{"formula": "Pb4Bi2PN", "sg": "Amm2", "xc": "r2SCAN+SOC", "density of states within about 0.2 eV of the Fermi energy [states/eV per atom]": 0.455}
{"formula": "SrPbTi2O6", "sg": "Pmm2", "case": "[001]–[100] shear strain: +3%", "xc": "DFT-PBEsol", "E(ε) − E(0) [meV/atom]": 2.431, "shear stress component [GPa]": 2.237}
{"formula": "lutetium dihydride", "sg": "Fm-3m", "case": "using the LaH2 cell parameters", "xc": "DFT-PBE", "bulk modulus B_0 [GPa]": 14}
{"formula": "MnAl3BC2", "sg": "P63/mmc", "xc": "DFT-PBE", "E_form [eV per atom]": 0.4}
{"formula": "CoNiCu2", "sg": "Pmm2", "case": "+1% [100] uniaxial strain", "xc": "DFT-PBE", "longest center-to-vertex distance in the Cu coordination polyhedron [Å]": 2.645}
{"formula": "Na2CoNiO4", "sg": "P-3m1", "case": "-0.8% (0001) biaxial strain", "xc": "DFT-PBEsol", "strain perpendicular to the (0001) plane [%]": 0.528}
{"formula": "Hf2ZrTiO8", "sg": "I-42m", "case": "-0.8% [100] uniaxial strain", "xc": "PET-OMAD-S (machine-learned potential)", "cell volume per atom [Å3/atom]": 11}
{"formula": "beta-BaCu2S2", "case": "+1% [100] uniaxial strain", "xc": "PBE+D3", "lowest Γ-point phonon frequency excluding acoustic modes (imaginary reported as negative) [cm^-1]": 75.92}
{"formula": "LaCrGe3", "sg": "P63/mmc", "case": "+3% biaxial strain in the (11-20) plane", "xc": "DFT-PBE", "cell volume per atom [Å3/atom]": 20, "lab value": "unstrained LaCrGe3 (P63/mmc): volume = 19.20 Å³/atom (295 K, diffraction)"}
{"formula": "Al3InP4", "sg": "P-43m", "xc": "GW (G0W0@PBEsol)", "calculated bandgap energy [eV]": 2.3}
{"formula": "L12 lanthanum tristannide", "sg": "Pm-3m", "xc": "PET-OMAD-S (machine-learned potential)", "cell volume per atom [Å3/atom]": 27, "lab value": "volume = 27.34 Å³/atom (diffraction)"}
{"formula": "As6SSe4Te4", "case": "two-dimensional crystal, using the Sb6SSe4Te4 cell parameters", "xc": "DFT-PBEsol", "remark": "doubtful: a control may not isolate what it is meant to, or may not be quite as described", "E_vac − E_CBM [eV]": 4.8}
{"formula": "SnGe3I8", "sg": "P-6m2", "xc": "HSE06@PBE", "calculated bandgap energy [eV]": 1.7}
{"formula": "lead metastannate", "sg": "Pm-3m", "case": "under an applied pressure of 20 GPa", "xc": "CHGNet 0.3.0 (machine-learned potential)", "bulk modulus B_0 [GPa]": 244}
{"formula": "wurtzite HgSe", "sg": "P63mc", "xc": "rVV10", "calculated bandgap energy [eV]": 0.0, "lab value": "HgSe (F-43m): band gap = 0.0 eV (zero-gap material)"}
{"formula": "HfPt6Si6", "sg": "P6/mmm", "case": "under an applied pressure of 2.5 GPa", "xc": "DFT-PBEsol", "cell volume per atom [Å3/atom]": 15}
{"formula": "Sc2ZnSiO6", "sg": "P21/c", "xc": "rigid-ion Morse (force field)", "lowest Γ-point phonon frequency excluding acoustic modes (imaginary reported as negative) [cm^-1]": 86.41}
{"formula": "Sb2Se2Te", "sg": "R-3m", "case": "+3% equibiaxial strain in (0001), other strain components zero", "xc": "LDA (VWN)", "remark": "doubtful: the gap is so narrow that the bands may be crossed or inverted", "calculated E_g^dir [eV]": 0.125}
{"formula": "CaB2SnO6", "sg": "R-3", "xc": "optB88-vdW", "calculated E_g^dir [eV]": 3.953}
{"formula": "YLu2Fe3O9", "sg": "Cmc21", "xc": "PBE+U", "magnetic moment per atom [Bohr magnetons per atom]": 0.0}
{"formula": "L11 NiCu", "xc": "DFT-r2SCAN", "remark": "doubtful: it includes the strain energy of another functional's geometry", "E_form [eV per atom]": 0.0}
{"formula": "tungstenite (tungsten(IV) sulfide)", "sg": "P63/mmc", "case": "ε = -2.25% along [11-20], all other strain components zero", "xc": "GFN1-xTB (tight binding)", "remark": "doubtful: it relaxed to a cell whose proportions differ from the given one's by over 8%", "lowest Γ-point phonon frequency excluding acoustic modes (imaginary reported as negative) [cm^-1]": 23.40}
{"formula": "w-boron nitride", "sg": "P63mc", "case": "-2.4% (0001) biaxial strain", "xc": "non-SCC DFTB (tight binding)", "calculated E_g^dir [eV]": 8.352, "lab value": "BN (hexagonal (layered), P63/mmc): smallest direct gap = 6.42 eV (film, 300 K, photocurrent excitation spectroscopy)"}
{"formula": "WMoS3Se", "sg": "P3m1", "xc": "GFN1-xTB (tight binding)", "remark": "doubtful: it relaxed to a cell whose proportions differ from the given one's by over 8%", "cell volume per atom [Å3/atom]": 18}
{"formula": "CoCu", "sg": "P2/m", "xc": "vdW-DF-C09", "magnetic moment per atom [Bohr magnetons per atom]": 0.7}
{"formula": "HfSi3O8", "sg": "C222", "xc": "DFT-PBEsol", "static k value": 15}
{"formula": "Ge3STe2", "sg": "P-3m1", "xc": "PET-OMAD-S (machine-learned potential)", "remark": "without LO-TO splitting", "ω_max(Γ) [cm^-1]": 189}
{"formula": "Pb3SnTi2O9", "sg": "P4mm", "xc": "DFT-PBEsol", "ρ [g/cm³]": 8.440, "⟨d_NN⟩ [Å]": 2.048, "length of lattice vector a [Å]": 3.944, "lattice parameter c [Å]": 12.40, "average Sn-site bond length (5 nearest neighbors) [Å]": 2.013}
{"formula": "Hg4S2SeTe", "sg": "P3m1", "case": "-3% biaxial strain in the (11-20) plane", "xc": "DFT-PBE", "E(ε) − E(0) [meV/atom]": 9.541, "average of the two in-plane principal stresses (tension taken as positive) [GPa]": -1.601}
{"formula": "AgMnP2O7", "sg": "P21", "xc": "PBE+U", "E_form [eV per atom]": -2.2}
{"formula": "rock salt titanium(IV) carbide", "xc": "DFT-PBEsol", "density of states within about 0.2 eV of the Fermi energy [states/eV per atom]": 0.151, "mean carrier speed at the Fermi energy [10⁵ m/s]": 5.609, "modulus of rigidity (Hill average) [GPa]": 190.2, "modulus of elasticity (Hill average) [GPa]": 461.0, "elastic constant C11 [GPa]": 556.4, "elastic constant C12 [GPa]": 121.8, "lab value": "shear modulus = 184 GPa, Young's modulus = 460 GPa (293 K), C11 = 500 GPa, C12 = 110 GPa (single crystal)"}
{"formula": "Th2N2Se", "sg": "I4/mmm", "xc": "DFT-r2SCAN", "static k value": 48}